Calculated properties

| compound | space group | functional | result | experiment |
|---|---|---|---|---|
| WTeS | Cmc2_1 | DFT-HSE06 | computed Eg 1.22 eV | - |
| ordered Ga0.5Al1.5O3 | Ia-3 | DFT-HSE06 | V/N 9.0 Å³/atom | - |
| nickel chromite | I4_1/amd | r²SCAN+U | V/N 10.3 Å³/atom | volume = 10.22 Å³/atom (200 K, diffraction) |
| PdTi2O6 | P42/mnm | r²SCAN+U | calculated density 5.22 g/cc; E_compound − E_competing phases 27 meV atom⁻¹ | - |
| InBiTeO6 | P-31c | DFT-r2SCAN | shear modulus 62 GPa; elastic modulus (E) 162 GPa | - |
| RhYO3 | Cmcm | DFT-r2SCAN | calculated density 7.14 g/cc; E_compound − E_competing phases 30 meV atom⁻¹; cohesive energy 6.03 eV atom⁻¹ | - |
| La3MnW5ReO24 | P1 | DFT-HSE06 | computed Eg 3.47 eV | - |
| ordered Cd0.5Zn0.5Se0.5S0.5 | Pca2_1 | r²SCAN+rVV10 | K0 65 GPa | - |